Computed values

| Compound | Space group | System | Theory | Remark | Result | experimental value |
|---|---|---|---|---|---|---|
| BiScO2S | P4mm | - | r2SCAN+D3(BJ) | - | effective mass of electrons 0.32 m_0 | - |
| rhombohedral CaMgSe2 | R-3m, #166 | - | DFT (PBEsol) | - | effective mass of electrons 0.41 m_0 | - |
| Mo2Sn3Ge | Fmm2 | on the lattice of Mo2Sn3Pb | HSE06 hybrid DFT | - | lowest optical phonon frequency at Γ (imaginary shown as negative) 95.79 cm-1 | - |
| trigonal NaMgAuF6 | P312, #149 | - | r2SCAN meta-GGA | - | mass density 4.963 g cm⁻³; average nearest-neighbor distance 2.044 Å; lattice parameter along the a axis 5.443 Å; mean Au-site bond distance (CN = 6) 2.129 Å | - |
| trigonal Zr2Nb2CN | P3m1, #156 | - | BEEF-vdW | - | density of electronic states g(E) within roughly 0.2 eV on either side of the Fermi level 0.692 states/eV per atom | - |
| tetragonal CaPtSiGe2 | I4mm, #107 | - | HSE06 hybrid DFT | doubtful: it includes the strain energy of another functional's geometry | E_form -0.62 eV atom⁻¹ | - |
| triclinic H2InCl5 | P1, #1 | - | HSE06+D3(BJ) | - | calculated VBM–CBM gap 4.97 eV | - |
| Na2TaSBr5 | I4mm | - | r2SCAN meta-GGA | without LO-TO splitting | maximum zone-center phonon frequency (no LO-TO splitting) 480 cm-1 | - |
| 4H-SnS2 | - | +4.5% (0001) biaxial strain, out-of-plane dimension fixed | DD-RSH-CAM | - | calculated VBM–CBM gap 2.15 eV | unstrained SnS2 (4-layer polytype, P63mc): band gap 2.22 eV (optical absorption) |
| monoclinic Ba2Pt2ZnCd | C2/m, #12 | - | r2SCAN meta-GGA | - | average nearest-neighbor distance around Zn (CN = 3) 2.549 Å; average nearest-neighbor distance around Cd (CN = 3) 2.755 Å | - |
| orthorhombic In5GaP5As | Pmm2, #25 | - | HSE06 hybrid DFT | - | calculated VBM–CBM gap 1.22 eV | - |
| triclinic Tc2As3P5 | P1, #1 | - | DFT (PBEsol) | - | Hill shear modulus 93.46 GPa; Young's modulus (Voigt–Reuss–Hill average) 229.7 GPa; Poisson's ratio ν_H in the Hill approximation 0.229; polycrystalline longitudinal sound velocity 6.850 km/s; S-wave velocity of the polycrystalline material 4.061 km/s; Debye temperature (elastic) 522.2 K | - |
| rutile MgF2 | - | sheared by +1.5% between the [001] and [110] axes | optB88-vdW | - | energy difference ΔE with respect to the unstrained lattice 0.448 meV/atom; τ 0.811 GPa | - |
| orthorhombic ZrV3C2N2 | Pmmm, #47 | - | DFT (PBEsol) | - | E_form -0.92 eV atom⁻¹ | - |
| monoclinic Hf3Ti6CN2 | C2/m, #12 | - | DFT (PBEsol) | - | average volume per atom 14.7 Å3/atom | - |
| rhombohedral AuSiAs | R3m, #160 | +3% uniaxial deformation along [11-20], cell otherwise fixed | r2SCAN meta-GGA | - | energy difference ΔE with respect to the unstrained lattice 6.666 meV/atom; applied uniaxial stress (σ > 0 for tension) 3.039 GPa | - |